Calculated properties

crystal	symmetry	system	method	remark	result	expt.
Pb₃GeSi₃C₅	No. 156	neutral Pb-site vacancy (site 1 of 3), 36-atom cell	GGA-PBE	doubtful: the moment doesn't fit the electron count, so bands are partly filled on this k-mesh	calculated gap between filled and empty levels 0.000 eV	-
In₂GaAs₃(100) surface	No. 119	6.3 Å film	HSE03	-	calculated smallest direct gap 1.264 eV	-
ordered PbTe₀.₅Se₀.₅(110) surface	No. 26	12.9 Å film	DFT-LDA	-	electron affinity 4.20 eV	-
Ge2BiSbTe5	Cm	-	GGA-PBEsol	-	volume 30.5 Å³ per atom	-
Li₄PbSe₂I₂	No. 123	neutral Pb-site vacancy, 36-atom cell	GGA-PBEsol	-	mean outward shift of the defect site's first shell of neighbours 0.046 Å; largest shift of a host atom 0.088 Å	-
TiSiO₄ (titanium orthosilicate)	No. 44	-	HSE06 hybrid DFT	-	calculated band gap 5.70 eV	-
FeB	Pnma	-	GGA-PBEsol	-	density of states within about 0.2 eV of the Fermi level 0.792 states/eV per atom; spin polarisation near the Fermi level -76.74 %; largest spin moment on one atom 1.164 μB	ordered moment = 1.1 μB (for Fe, 4 K, magnetisation)
Si2N2O	Cmc21	(110) surface, 9.4 Å film	r2SCAN meta-GGA	-	ionization energy 6.91 eV	-